Simulation summary

With hybrid DFT (HSE06), we obtain for tetragonal potassium chloropalladite (K2PdCl4) in P4/mmm, No. 123 a calculated direct band gap of 3.12 eV and a calculated fundamental gap including spin–orbit effects of 3.05 eV. Experiment gives it an optical gap of 1.83 eV (single crystal, 8 K, optical absorption).
Calculations on rhombohedral copper trifluoride (CuF3) in R-3c, No. 167 with hybrid DFT (HSE06) yield a calculated direct band gap of 3.83 eV.
Calculations on monoclinic Ag5LiCl6 in C2/m, No. 12 with hybrid DFT (HSE06) yield a calculated direct band gap of 2.76 eV and a calculated fundamental gap including spin–orbit effects of 2.67 eV.
With GW (G0W0@r2SCAN), we obtain for orthorhombic magnesium tin nitride (MgSnN2) in Pna21, No. 33 a calculated direct band gap of 2.55 eV, a quasi-particle pole strength at the valence band top of 0.75, a quasiparticle weight at the conduction band minimum of 0.80, a calculated fundamental gap including spin–orbit effects of 2.56 eV and a calculated direct gap E_g,dir with spin-orbit coupling included of 2.56 eV. When MgSnN2 (alloy, Fm-3m) is measured, the band gap is 2.3 eV.
With r2SCAN+rVV10, we obtain for monoclinic PaCa2Na3Te6 in C2/m, No. 12 a calculated direct band gap of 1.43 eV and a calculated fundamental gap including spin–orbit effects of 1.19 eV.
With GW (G0W0@r2SCAN), we obtain for tetragonal Zr2Ba3O7 in I4/mmm, No. 139 a calculated direct band gap of 5.41 eV, a quasi-particle pole strength at the valence band top of 0.76, a quasiparticle weight at the conduction band minimum of 0.82, a calculated fundamental gap including spin–orbit effects of 5.19 eV and a calculated direct gap E_g,dir with spin-orbit coupling included of 5.39 eV.
Calculations on C18H24MgN2O10 in P-1 with hybrid DFT (HSE06) yield a calculated direct band gap of 4.18 eV and a calculated fundamental gap including spin–orbit effects of 4.17 eV.
With hybrid DFT (HSE06), we obtain for NaSrBi in P-62m a calculated direct band gap of 0.79 eV, a calculated fundamental gap including spin–orbit effects of 0.28 eV and a calculated direct gap E_g,dir with spin-orbit coupling included of 0.28 eV.